Simulation summary

GGA-PBEsol gives Y2Sc2AlInAs6 [P2/m] a volume of 22 Å³ per atom. GGA-PBE gives Zn2SeTe [P-4m2] (+2% uniaxial strain along [110], other dimensions held) a mean distance to the nearest neighbour of 2.571 Å, a shortest distance from Te to its first shell of neighbours of 2.659 Å and a longest distance from Te to its first shell of neighbours of 2.659 Å. GGA-PBEsol gives Ti2AlAuO6 [Pmm2, #25] (15 GPa) a volume of 10 Å³ per atom. PET-OMat-S (machine-learned potential) gives ordered In0.5Al0.5P0.5Sb0.5 [P3m1, #156] (with the lattice vectors of InAlAsSb) an elastic constant C44 of 22.64 GPa, a Poisson's ratio (Hill average) of 0.225, a longitudinal speed of sound in a polycrystal of 4.309 km/s, a transverse speed of sound in a polycrystal of 2.567 km/s and an elastic Debye temperature of 272.8 K. WC predicts that fcc Zr has a theoretical band gap of 0.0 eV. Experimentally, Zr (phase not stated) has a band gap of 0 eV (a metal, no gap). LDA predicts that Zn2Ti [Fd-3m, #227] (remark: without LO-TO splitting) has a highest zone-center phonon of 384 cm⁻¹. rev-vdW-DF2 gives NiPSe3 [C2/m, #12] a formation energy of -0.1 eV per atom. GGA-PBEsol predicts that tetragonal Mn2Sb (-2.4% (001) biaxial strain) has a density of states within about 0.4 eV of the Fermi level of 0.847 states/eV per atom and a largest spin moment on one atom of 3.110 μB. Measurements on unstrained Mn2Sb (P4/nmm) find an ordered moment of 3.87 μB (single crystal, for Mn, single-crystal neutron diffraction extrapolated to 0 K). GGA-PBE predicts that a sheet of HfSSe has a mean in-plane Young's modulus of the sheet of 77.55 N/m. PBE0 predicts that Sc3Al2InN6 [P-1] (P-1 order with 36% unlike pairs) (remark: doubtful: it includes the strain energy of another functional's geometry) has an energy relative to the Cm order of -6.491 meV/atom. GGA-PBEsol predicts that cinnabar HgTe [P3121] has a volume of 30 Å³ per atom. Experiment gives HgTe (F-43m) a volume of 33.70 Å³/atom (diffraction). GGA-PBE gives Ge3Si3N8 [R-3m] (+1% biaxial strain in the (0001) plane) a volume of 10 Å³ per atom. PET-MAD-S 1.6 (machine-learned potential) predicts that InSc3N4 [P-6m2] (remark: without LO-TO splitting) has a highest zone-center phonon of 592 cm⁻¹. optB88-vdW predicts that TiS2 [P-3m1, #164] has a volume of 19 Å³ per atom. Measurements on TiS2 (P-3m1) find a volume of 18.96 Å³/atom (diffraction). r²SCAN gives TiTa4N5 [P-6m2, #187] a density of states within about 0.2 eV of the Fermi level of 0.287 states/eV per atom. r2SCAN+D3(BJ) predicts that NbBr4 [C2/m] has a shortest distance from Br to its first shell of neighbours of 2.467 Å and a longest distance from Br to its first shell of neighbours of 2.700 Å. GGA-PBEsol predicts that InY4N5 [R-3m, #166] (with the lattice vectors of Sc4InN5) has a mean distance to the nearest neighbour of 2.246 Å and a mean distance from the Y site to its 6 nearest neighbours of 2.263 Å. LDA gives KNa2Cl3 [Immm] (+3% uniaxial strain along [100], other dimensions held) an energy relative to the unstrained cell of 2.889 meV/atom and a uniaxial stress, positive in tension of 1.296 GPa. GGA-PBE gives ZrLi2TeO6 [R3, #146] ((0001)-plane biaxial strain: +1.6%, cell clamped out of plane) an electron effective mass of 0.75 electron masses. PET-MAD-S 1.6 (machine-learned potential) predicts that Ta3Hf2C5 [I4/mmm] has a shear modulus (Hill average) of 153.3 GPa, a Young's modulus (Hill average) of 379.8 GPa, an elastic constant C11 of 444.3 GPa, an elastic constant C12 of 209.2 GPa, an elastic constant C13 of 72.10 GPa and an elastic constant C33 of 581.7 GPa. GGA-PBEsol gives Al8Fe4Lu [I4/mmm, #139] (4 GPa) a lattice constant a of 8.488 Å, a lattice constant c of 4.913 Å, a density of 5.763 g/cm³, a mean distance to the nearest neighbour of 2.525 Å and a mean distance from the Fe site to its 10 nearest neighbours of 2.504 Å. In experiments on Al8Fe4Lu (CeMn4Al8 type, I4/mmm) at ambient pressure, a = 8.687, c = 4.982 Å. rSCAN predicts that YInSc2N4 [P4/mmm, #123] has a theoretical band gap of 0.7 eV. AM05 gives Ga3N2As [I-4m2, #119] (-3% (100) biaxial strain) a volume of 14 Å³ per atom. MACE-MPA-0 (machine-learned potential) predicts that ordered NbAs0.5P0.5 [Imm2, #44] (+1.6% (001) biaxial strain) has an energy relative to the unstrained cell of 8.819 meV/atom and a mean in-plane stress, positive in tension of 5.186 GPa.